[DFT-PBE] orthorhombic HfTa [Cmmm]: length of lattice vector a = 3.439 angstrom, lattice parameter b = 4.799 angstrom, unit-cell parameter c = 4.841 angstrom, volumetric mass density = 14.94 g cm⁻³, average nearest-neighbour interatomic distance = 2.952 angstrom, distance from tantalum to the closest atom in its first coordination shell = 2.952 angstrom
[DFT-r2SCAN] Mg2CdIn2SiO8 [Cm], +1.6% biaxial strain in the (001) plane: length of lattice vector a = 17.61 angstrom, lattice parameter b = 3.342 angstrom, unit-cell parameter c = 5.816 angstrom, volumetric mass density = 5.351 g cm⁻³, average nearest-neighbour interatomic distance = 1.934 angstrom, distance from silicon to the closest atom in its first coordination shell = 1.651 angstrom
[DFT-r2SCAN] alpha-B [R-3m], -0.75% uniaxial strain along [1-100]: length of lattice vector a = 4.875 angstrom, unit-cell parameter c = 12.52 angstrom, volumetric mass density = 2.496 g cm⁻³, average nearest-neighbour interatomic distance = 1.718 angstrom, distance from boron to the closest atom in its first coordination shell = 1.666 angstrom, maximum first-shell B–neighbour separation r_max = 2.025 angstrom [measured: unstrained B (phase not stated): density 2.33 g/cm³ (crystalline); unstrained B (α-rhombohedral, R-3m): a = 4.91, c = 12.57 Å]
[DFT-PBEsol] CdZnS2 [P3m1], -1.2% uniaxial strain along [1-100]: length of lattice vector a = 3.902 angstrom, unit-cell parameter c = 6.534 angstrom, volumetric mass density = 4.622 g cm⁻³, average nearest-neighbour interatomic distance = 2.367 angstrom, distance from zinc to the closest atom in its first coordination shell = 2.313 angstrom, maximum first-shell Zn–neighbour separation r_max = 2.375 angstrom
[DFT-PBE] orthorhombic Si2TaZr [Pmmm], under 4 GPa: length of lattice vector a = 3.716 angstrom, lattice parameter b = 3.786 angstrom, unit-cell parameter c = 4.692 angstrom, volumetric mass density = 8.260 g cm⁻³, average nearest-neighbour interatomic distance = 2.652 angstrom, distance from tantalum to the closest atom in its first coordination shell = 2.652 angstrom
[DFT-PBE] tetragonal O5SbTa [I4mm], under 6 GPa: length of lattice vector a = 5.293 angstrom, unit-cell parameter c = 8.947 angstrom, volumetric mass density = 5.071 g cm⁻³, average nearest-neighbour interatomic distance = 1.881 angstrom, distance from tantalum to the closest atom in its first coordination shell = 1.836 angstrom, maximum first-shell Ta–neighbour separation r_max = 1.917 angstrom
[DFT-PBE] Hf3S4Se2, sheet, +0.5% uniaxial strain in its plane, at right angles to a shortest lattice vector: length of lattice vector a = 3.683 angstrom, lattice parameter b = 19.21 angstrom, average nearest-neighbour interatomic distance = 2.575 angstrom, geometric thickness (center to center of the outermost atoms) = 3.288 angstrom, distance from hafnium to the closest atom in its first coordination shell = 2.537 angstrom, maximum first-shell Hf–neighbour separation r_max = 2.694 angstrom
[DFT-PBE] monoclinic CHfN5Ti5 [Cm], uniaxial [100] strain of +1%: length of lattice vector a = 13.51 angstrom, lattice parameter b = 3.047 angstrom, unit-cell parameter c = 6.095 angstrom, volumetric mass density = 6.807 g cm⁻³, average nearest-neighbour interatomic distance = 2.118 angstrom, distance from hafnium to the closest atom in its first coordination shell = 2.194 angstrom
[DFT-PBE] rhombohedral CSiTaV [R3m]: length of lattice vector a = 3.041 angstrom, unit-cell parameter c = 19.49 angstrom, volumetric mass density = 8.683 g cm⁻³, average nearest-neighbour interatomic distance = 2.230 angstrom, distance from tantalum to the closest atom in its first coordination shell = 2.173 angstrom, maximum first-shell Ta–neighbour separation r_max = 2.173 angstrom
[DFT-PBEsol] orthorhombic As3BiGa4 [Pmm2]: length of lattice vector a = 4.111 angstrom, lattice parameter b = 8.244 angstrom, unit-cell parameter c = 5.829 angstrom, volumetric mass density = 5.990 g cm⁻³, average nearest-neighbour interatomic distance = 2.488 angstrom, distance from arsenic to the closest atom in its first coordination shell = 2.442 angstrom
[DFT-PBEsol] monoclinic Al3GaIn2N6 [Cm], -0.75% equibiaxial strain in (001): length of lattice vector a = 11.93 angstrom, lattice parameter b = 3.222 angstrom, unit-cell parameter c = 7.758 angstrom, volumetric mass density = 5.346 g cm⁻³, average nearest-neighbour interatomic distance = 1.934 angstrom, distance from nitrogen to the closest atom in its first coordination shell = 1.881 angstrom
[DFT-PBEsol] orthorhombic CoIrMoNi [Pmmm]: length of lattice vector a = 3.631 angstrom, lattice parameter b = 3.635 angstrom, unit-cell parameter c = 3.751 angstrom, volumetric mass density = 13.61 g cm⁻³, average nearest-neighbour interatomic distance = 2.569 angstrom, distance from iridium to the closest atom in its first coordination shell = 2.569 angstrom
[PBE+D3(BJ)] monoclinic Mo2S7SeW2 [Cm], +2.4% equibiaxial strain in (100): length of lattice vector a = 24.89 angstrom, lattice parameter b = 3.242 angstrom, unit-cell parameter c = 5.614 angstrom, volumetric mass density = 6.492 g cm⁻³, average nearest-neighbour interatomic distance = 2.429 angstrom, distance from sulfur to the closest atom in its first coordination shell = 2.409 angstrom
[DFT-r2SCAN] monoclinic Cl2CuFV [C2/m], under 6 GPa: length of lattice vector a = 7.850 angstrom, lattice parameter b = 6.571 angstrom, unit-cell parameter c = 6.556 angstrom, volumetric mass density = 4.200 g cm⁻³, average nearest-neighbour interatomic distance = 2.204 angstrom, distance from copper to the closest atom in its first coordination shell = 2.366 angstrom
[DFT-PBE] NiSi [Pmmn], +1.5% biaxial strain in the (001) plane: length of lattice vector a = 3.077 angstrom, lattice parameter b = 3.320 angstrom, unit-cell parameter c = 4.681 angstrom, volumetric mass density = 6.026 g cm⁻³, average nearest-neighbour interatomic distance = 2.340 angstrom, distance from nickel to the closest atom in its first coordination shell = 2.340 angstrom [measured: NiSi (Pmmn): a = 3.027 Å (powder XRD, on the paper's own axes); unstrained NiSi (B31 (MnP type), Pnma): density 5.86 g/cm³]
[DFT-PBE] orthorhombic HZO (HfZrO4) [Pmn2_1], under 2 GPa: length of lattice vector a = 3.239 angstrom, lattice parameter b = 9.726 angstrom, unit-cell parameter c = 4.862 angstrom, volumetric mass density = 7.237 g cm⁻³, average nearest-neighbour interatomic distance = 2.094 angstrom
[DFT-PBEsol] monoclinic AlGaIn2O6 [Cm], +4.5% equibiaxial strain in (001): length of lattice vector a = 12.68 angstrom, lattice parameter b = 3.267 angstrom, unit-cell parameter c = 6.193 angstrom, volumetric mass density = 5.705 g cm⁻³, average nearest-neighbour interatomic distance = 1.960 angstrom, distance from indium to the closest atom in its first coordination shell = 2.006 angstrom
[DFT-PBE] cubic AgAuGa2 [Fm-3m], under 12 GPa: length of lattice vector a = 6.357 angstrom, volumetric mass density = 11.49 g cm⁻³, average nearest-neighbour interatomic distance = 2.752 angstrom, distance from silver to the closest atom in its first coordination shell = 2.752 angstrom, maximum first-shell Ag–neighbour separation r_max = 2.752 angstrom, (V − V_0)/V_0 = -11.43 %
[DFT-PBE] trigonal HgS4Zn3 [P3m1], +1.5% equibiaxial strain in (0001): length of lattice vector a = 3.988 angstrom, unit-cell parameter c = 12.89 angstrom, volumetric mass density = 4.910 g cm⁻³, average nearest-neighbour interatomic distance = 2.388 angstrom, distance from sulfur to the closest atom in its first coordination shell = 2.352 angstrom, maximum first-shell S–neighbour separation r_max = 2.557 angstrom
[DFT-PBEsol] GaAl2N3 [Immm], -0.8% uniaxial strain along [100]: length of lattice vector a = 2.882 angstrom, lattice parameter b = 4.122 angstrom, unit-cell parameter c = 8.711 angstrom, volumetric mass density = 5.317 g cm⁻³, average nearest-neighbour interatomic distance = 2.025 angstrom, distance from nitrogen to the closest atom in its first coordination shell = 2.010 angstrom
[DFT-PBEsol] Cd2STe [R3m]: length of lattice vector a = 4.353 angstrom, unit-cell parameter c = 42.80 angstrom, volumetric mass density = 5.453 g cm⁻³, average nearest-neighbour interatomic distance = 2.622 angstrom, distance from cadmium to the closest atom in its first coordination shell = 2.516 angstrom, maximum first-shell Cd–neighbour separation r_max = 2.810 angstrom
[DFT (LDA)] orthorhombic GeNbSiZr [Pmm2]: length of lattice vector a = 3.725 angstrom, lattice parameter b = 7.483 angstrom, unit-cell parameter c = 4.826 angstrom, volumetric mass density = 7.032 g cm⁻³, average nearest-neighbour interatomic distance = 2.635 angstrom, distance from germanium to the closest atom in its first coordination shell = 2.622 angstrom
[DFT-PBEsol] monoclinic Ni3Sb2Sn2 [Cm], -1.6% equibiaxial strain in (001): length of lattice vector a = 11.93 angstrom, lattice parameter b = 3.967 angstrom, unit-cell parameter c = 5.324 angstrom, volumetric mass density = 8.915 g cm⁻³, average nearest-neighbour interatomic distance = 2.545 angstrom, distance from nickel to the closest atom in its first coordination shell = 2.476 angstrom
[DFT-r2SCAN] rhombohedral C2HfTi [R-3m], -0.75% equibiaxial strain in (0001): length of lattice vector a = 3.158 angstrom, unit-cell parameter c = 15.58 angstrom, volumetric mass density = 9.274 g cm⁻³, average nearest-neighbour interatomic distance = 2.221 angstrom, distance from hafnium to the closest atom in its first coordination shell = 2.273 angstrom, maximum first-shell Hf–neighbour separation r_max = 2.273 angstrom
[DFT-PBEsol] rhombohedral C5Si4Ti [R3m], -1% equibiaxial strain in (0001): length of lattice vector a = 3.082 angstrom, unit-cell parameter c = 38.85 angstrom, volumetric mass density = 3.433 g cm⁻³, average nearest-neighbour interatomic distance = 1.891 angstrom, distance from carbon to the closest atom in its first coordination shell = 1.877 angstrom, maximum first-shell C–neighbour separation r_max = 2.059 angstrom
[DFT-PBEsol] tetragonal AuSn2 [I4/mmm], -3.6% equibiaxial strain in (001): length of lattice vector a = 3.146 angstrom, unit-cell parameter c = 13.54 angstrom, volumetric mass density = 10.77 g cm⁻³, average nearest-neighbour interatomic distance = 2.989 angstrom, distance from gold to the closest atom in its first coordination shell = 2.989 angstrom, maximum first-shell Au–neighbour separation r_max = 3.146 angstrom [measured: unstrained AuSn2 (ε, orthorhombic, Pbca): density 10.07 g/cm³]
[DFT-PBEsol] Tl2Ga2SbBi3 [Pm], -1.2% biaxial strain in the (001) plane: length of lattice vector a = 4.387 angstrom, lattice parameter b = 4.379 angstrom, unit-cell parameter c = 11.51 angstrom, volumetric mass density = 9.786 g cm⁻³, average nearest-neighbour interatomic distance = 2.967 angstrom, distance from gallium to the closest atom in its first coordination shell = 2.799 angstrom
[DFT (LDA)] cubic STO [Pm-3m], uniaxial [111] strain of +1.5%: length of lattice vector a = 3.864 angstrom, volumetric mass density = 5.282 g cm⁻³, average nearest-neighbour interatomic distance = 2.089 angstrom, distance from titanium to the closest atom in its first coordination shell = 1.932 angstrom, maximum first-shell Ti–neighbour separation r_max = 1.932 angstrom, average lateral strain = -0.373 % [measured: unstrained SrTiO3 (Pm-3m): a = 3.92 Å (single crystal); unstrained SrTiO3 (tausonite, cubic perovskite, Pm-3m): density 5.12 g/cm³]
[DFT-r2SCAN] 2H-silicon carbide, uniaxial [0001] strain of -1.5%: length of lattice vector a = 3.078 angstrom, unit-cell parameter c = 4.971 angstrom, volumetric mass density = 3.264 g cm⁻³, average nearest-neighbour interatomic distance = 1.877 angstrom, distance from silicon to the closest atom in its first coordination shell = 1.877 angstrom, maximum first-shell Si–neighbour separation r_max = 1.879 angstrom [measured: unstrained SiC (2H wurtzite, P63mc): density 3.2 g/cm³ (single crystal, X-ray density, X-ray diffraction); unstrained SiC (α, hexagonal, P63mc): a = 3.082, c = 5.039 Å]
[DFT-PBE] La2NiZnS6 [R-3]: length of lattice vector a = 6.918 angstrom, unit-cell parameter c = 14.48 angstrom, volumetric mass density = 4.931 g cm⁻³, average nearest-neighbour interatomic distance = 2.447 angstrom, distance from nickel to the closest atom in its first coordination shell = 2.319 angstrom, maximum first-shell Ni–neighbour separation r_max = 2.319 angstrom
[DFT-PBE] Bi2SbScSe2Te4, two-dimensional (2D) nanosheet: length of lattice vector a = 4.238 angstrom, lattice parameter b = 7.418 angstrom, average nearest-neighbour interatomic distance = 2.911 angstrom, geometric thickness (center to center of the outermost atoms) = 7.277 angstrom, distance from antimony to the closest atom in its first coordination shell = 2.903 angstrom, maximum first-shell Sb–neighbour separation r_max = 3.294 angstrom
[DFT-PBE] monoclinic O4TiV [Pc], +1.5% equibiaxial strain in (001): length of lattice vector a = 5.576 angstrom, lattice parameter b = 4.680 angstrom, unit-cell parameter c = 5.425 angstrom, volumetric mass density = 4.230 g cm⁻³, average nearest-neighbour interatomic distance = 1.848 angstrom, distance from vanadium to the closest atom in its first coordination shell = 1.837 angstrom